DFT results

At the PET-OMat-S (machine-learned potential) level, Cu2Sn3Pb (Pn-3m, cubic) shows a bulk elastic modulus of 59 GPa. At the r²SCAN level, Ru3Al2B2 (Cmmm, orthorhombic) shows a bulk elastic modulus of 252 GPa. At the HSE06 level, BaSrLiRuO6 (F-43m, cubic) shows a bulk elastic modulus of 98 GPa. At the GGA-PBEsol level, RbBrI6 (R-3m, rhombohedral) shows a bulk elastic modulus of 9 GPa. At the PET-MAD-S 1.6 (machine-learned potential) level, BaGe2Te3 (P-3m1, trigonal) shows a bulk elastic modulus of 41 GPa. According to LDA, Pb2ZnS3 (Immm, orthorhombic) has a bulk elastic modulus of 71 GPa. At the PET-OMat-S (machine-learned potential) level, Pt8GaGe2 (Immm, orthorhombic) shows a bulk elastic modulus of 186 GPa. According to GGA-PBEsol, Ba2ZrO2Se2 (I4/mmm, tetragonal) has a bulk elastic modulus of 73 GPa. According to r²SCAN, KScBi2O6 (R3, rhombohedral) has a bulk elastic modulus of 107 GPa. According to EAM (force field), Ag3Cu (Pmmn, orthorhombic) has a bulk elastic modulus of 113 GPa. According to AM05, YGaBr6 (Fm-3m, cubic) has a bulk elastic modulus of 33 GPa. According to LDA, Ca2BiI (R-3m, rhombohedral) (in the unit cell of Sr2BiI) has a bulk elastic modulus of 17 GPa. At the MACE-MPA-0+D3(BJ) (machine-learned potential) level, KFeO3 (R-3, rhombohedral) shows a bulk elastic modulus of 51 GPa. In experiments on NiCl2 (R-3m), the bulk modulus is 25.3 GPa. At the optPBE-vdW level, NiCl2 (P21/c) shows a bulk elastic modulus of 22 GPa. According to PET-OMat-S (machine-learned potential), Ge3STe2 (Cm, monoclinic) has a bulk elastic modulus of 29 GPa. At the PET-MAD-S 1.6 (machine-learned potential) level, B7Bi3As2Sb2 (R3m, rhombohedral) shows a bulk elastic modulus of 97 GPa. According to MACE-MPA-0 (machine-learned potential), RhNi3 (Pmmn, orthorhombic) has a bulk elastic modulus of 207 GPa. At the PET-OMat-S (machine-learned potential) level, YAg4In (Cmmm, orthorhombic) shows a bulk elastic modulus of 74 GPa. According to GGA-PBEsol, ZrPd5In (P4/mmm, tetragonal) has a bulk elastic modulus of 152 GPa. According to GGA-PBEsol, Na2BeGeAs2 (P3m1, trigonal) has a bulk elastic modulus of 41 GPa. According to r²SCAN, LaScO3 (Imma, orthorhombic) has a bulk elastic modulus of 162 GPa. At the r²SCAN level, Sc3Ir2Hg3 (P-62m, hexagonal) shows a bulk elastic modulus of 112 GPa. According to GGA-PBEsol, Cu2CoAl4 (P4/mmm, tetragonal) has a bulk elastic modulus of 132 GPa. At the MACE-MPA-0 (machine-learned potential) level, YbCoIn2 (Cmcm, orthorhombic) shows a bulk elastic modulus of 54 GPa. Experimentally, HgF2 (Fm-3m) has a bulk modulus of 94.4 GPa (powder, high-pressure X-ray diffraction). According to PET-MAD-S 1.6+D3(BJ) (machine-learned potential), HgF2 (Pnma, orthorhombic) has a bulk elastic modulus of 80 GPa. As measured, BaMoO4 (scheelite, I41/a) has a bulk modulus of 56 GPa (high-pressure synchrotron powder X-ray diffraction). According to HSE06, BaMoO4 (I41/amd) has a bulk elastic modulus of 53 GPa. According to PET-OMAD-S (machine-learned potential), GaAl5P5As (P3m1, trigonal) has a bulk elastic modulus of 79 GPa. According to SevenNet-l3i5 (machine-learned potential), ZrTiSi (P-62m) has a bulk elastic modulus of 131 GPa. According to r²SCAN, Ba3HfZr2P6 (C2/m) has a bulk elastic modulus of 76 GPa. According to HSE06, Co2B (I4/mcm, tetragonal) has a bulk elastic modulus of 264 GPa. According to GGA-PBEsol, MgCdC2N4 (R-3m) has a bulk elastic modulus of 99 GPa. At the r²SCAN level, TaZr4W5 (P4/mmm, tetragonal) shows a bulk elastic modulus of 179 GPa.